DFT results

r2SCAN run on BaFe2P2 (I4/mmm) finished: calculated band gap = 0.0 eV
G0W0 with spin-orbit coupling run on YAG (Y3Al5O12) (Ia-3d) finished: calculated band gap = 7.4 eV [lab value: band gap = 8.0 eV]